Computed values

Within SCAN, orthorhombic ordered Cd0.5Hg0.5S0.75Se0.25 (Pmm2, orthorhombic) is found to have an average volume per atom of 26.3 Å³ per atom.

Within HSE06, HgIn2Se4 (P-42m) is found to have an average volume per atom of 29.6 Å³ per atom. In experiments on HgIn2Se4 (I-4), the volume is 28.00 Å³/atom (diffraction).

Lu3AlO (Pm-3m) was studied in PBEsol, where its average volume per atom equals 18.7 Å³ per atom.

trigonal CoNiW2P4 (P-3m1, trigonal) was studied in r²SCAN, where its average volume per atom equals 13.2 Å³ per atom.

tetragonal Ag2ZnCl4 (I-4, tetragonal) was studied in r2SCAN+SOC, where its average volume per atom equals 25.5 Å³ per atom.

Within r²SCAN, LaAs2O4I (P4/mmm) is found to have an average volume per atom of 16.6 Å³ per atom.

Within MACE-MPA-0 (machine-learned potential), tetragonal zinc orthostannate (Zn2SnO4) (I41/amd, tetragonal) (at 9 GPa) is found to have an average volume per atom of 10.5 Å³ per atom.

zinc-blende GaSb (F-43m) (at 4.5 GPa) was studied in HSE06, where its average volume per atom equals 26.9 Å³ per atom.

Al4Sn2TeS (I-4) was studied in PBEsol, where its average volume per atom equals 27.2 Å³ per atom.

orthorhombic CdPb3TeSSe2 (Amm2, orthorhombic) was studied in PBEsol, where its average volume per atom equals 28.3 Å³ per atom.

orthorhombic InAl2P2Sb (Imm2, orthorhombic) was studied in r²SCAN, where its average volume per atom equals 24.7 Å³ per atom.

Within WC, cubic K2SBr6 (Fm-3m, cubic) is found to have an average volume per atom of 29.5 Å³ per atom.

tetragonal AgBiF4 (P4/mmm, tetragonal) was studied in PBEsol+D3(BJ), where its average volume per atom equals 14.9 Å³ per atom.

zincblende mercuric selenide (-1.5% uniaxial strain along [111]) was studied in MACE-MPA-0 (machine-learned potential), where its average volume per atom equals 30.9 Å³ per atom. Measurements on unstrained HgSe (F-43m) find a volume of 27.98 Å³/atom (diffraction).

orthorhombic ordered In0.2Ga0.2Al0.6P (Imm2, orthorhombic) (+0.5% biaxial strain in the (001) plane) was studied in MACE-MPA-0+D3(BJ) (machine-learned potential), where its average volume per atom equals 21.3 Å³ per atom.

Within optB88-vdW, ScGa2AlN4 (P-4m2) (-2% biaxial strain in the (110) plane) is found to have an average volume per atom of 11.9 Å³ per atom.

trigonal NiAl2 (P-3m1, trigonal) was studied in EAM (force field) (remark: doubtful: it relaxed to a cell whose proportions differ from the given one's by over 8%), where its average volume per atom equals 14.8 Å³ per atom.

trigonal SrZrPt2Zn2 (P-3m1, trigonal) was studied in GAM, where its average volume per atom equals 21.6 Å³ per atom.

orthorhombic Ta2NiIrPt2Zn2 (C222, orthorhombic) was studied in r2SCAN+rVV10, where its average volume per atom equals 14.5 Å³ per atom.

orthorhombic Ca3ZnO4 (Cmmm, orthorhombic) (-1.6% uniaxial strain along [001]) was studied in optB88-vdW, where its average volume per atom equals 12.8 Å³ per atom.

Within optB88-vdW, tetragonal CsRbN3I (P4212, tetragonal) is found to have an average volume per atom of 27.8 Å³ per atom.

Within PET-OMat-S (machine-learned potential), VPt3 (Pm-3m) (+2% uniaxial strain along [111]) is found to have an average volume per atom of 15.2 Å³ per atom. When unstrained VPt3 (Pm-3m) is measured, the volume is 14.49 Å³/atom (diffraction).

WSi2 (Fmmm) was studied in r²SCAN, where its average volume per atom equals 13.4 Å³ per atom. In experiments on WSi2 (I4/mmm), the volume is 13.48 Å³/atom (diffraction).

Within r²SCAN, orthorhombic BaMg2SeS2 (Immm, orthorhombic) is found to have an average volume per atom of 24.2 Å³ per atom.